Tl$_{3}$VS$_{4}$ (thallium vanadium sulfide) in I$\bar{4}$3m was studied in r2SCAN+rVV10, corrected for spin-orbit coupling, where its formation energy from the elements equals -0.67 eV/atom.
Within PBE+U, SrCrO$_{4}$ (strontium chromate(VI)) in P2$_{1}$/c is found to have a unit-cell parameter a of 6.823 Å, a b of 7.491 Å, a lattice parameter c of 8.688 Å and a unit cell parameter beta of 126.15 °. Experimentally, it has a = 7.065, b = 7.376, c = 6.741 Å (monazite-type, P21/n setting, powder XRD, on the paper's own axes).
L12 ThRh$_{3}$ was studied in HSE06, where its formation energy from the elements equals -0.91 eV/atom. As measured, ThRh3 (Pm-3m) has a formation enthalpy of -241 kJ/mol (high-temperature direct synthesis calorimetry).
Within PBE0, L21 Ni$_{2}$TiGa is found to have a formation energy from the elements of -0.57 eV/atom. As measured, Ni2TiGa (Fm-3m) has a formation enthalpy of -170 kJ/mol (298 K, direct reaction calorimetry).
HgCr2Se4 in Fd-3m was studied in rev-vdW-DF2, where its longitudinal sound velocity equals 3.90 km/s, its transverse sound velocity v$_{t}$ equals 1.86 km/s and its characteristic Debye temperature Θ equals 219 K. Measurements on it find a Debye temperature of 540 K (spinel, high temperature range).
Within RPA, B2 titanium nickelide in Pm$\bar{3}$m (on the r2SCAN structure) is found to have a bulk elastic modulus of 161 GPa. In experiments on it, the bulk modulus is 140 GPa (B2).
OsO$_{2}$ (osmium(IV) oxide) in P4$_{2}$/mnm was studied in r2SCAN+D3, where its unit-cell parameter a equals 4.457 Å and its lattice parameter c equals 3.190 Å. As measured, it has a = 4.5, c = 3.184 Å.
In$_{4}$(P$_{2}$S$_{6}$)$_{3}$ in P2$_{1}$/c was studied in r2SCAN+D4, where its computed band gap E$_{g}$ equals 1.95 eV.